{"formula": "CaMg(CO3)2", "sg": "R-3c", "xc": "r2SCAN meta-GGA", "K0 [GPa]": 99, "lab value": "CaMg(CO3)2 (dolomite, R-3): bulk modulus = 94.9 GPa (isotropic polycrystal average)"}
{"formula": "orthorhombic PaLuCeO6", "sg": "Imm2", "xc": "r²SCAN+U", "K0 [GPa]": 207}
{"formula": "monoclinic ReK2I6", "sg": "P21/c", "xc": "r²SCAN+rVV10", "K0 [GPa]": 14}
{"formula": "hexagonal CrB2", "sg": "P63/mmc", "xc": "r2SCAN meta-GGA", "K0 [GPa]": 287, "lab value": "CrB2 (P6/mmm): bulk modulus = 230 GPa (powder, high-pressure X-ray diffraction)"}
{"formula": "Heusler AlTiCo2", "sg": "Fm-3m", "xc": "r2SCAN meta-GGA", "K0 [GPa]": 173}
{"formula": "tetragonal SnAu2HgSe4", "sg": "I-4", "xc": "r²SCAN+rVV10", "K0 [GPa]": 25}
{"formula": "Tl2GeTeO6", "sg": "R3", "xc": "r2SCAN meta-GGA", "K0 [GPa]": 30}
{"formula": "monoclinic Al2GaIn3O9", "sg": "Cm", "xc": "r2SCAN meta-GGA", "K0 [GPa]": 203}
{"formula": "double perovskite MgBa2TeO6", "xc": "r2SCAN meta-GGA", "K0 [GPa]": 126}
{"formula": "monoclinic SmS2", "sg": "P21/c", "xc": "r²SCAN+rVV10", "K0 [GPa]": 87}
{"formula": "rhombohedral La2Li3N3", "sg": "R-3m", "xc": "r2SCAN meta-GGA", "K0 [GPa]": 109}
{"formula": "trigonal PbAs2O6", "sg": "P-31m", "xc": "r2SCAN meta-GGA", "K0 [GPa]": 130}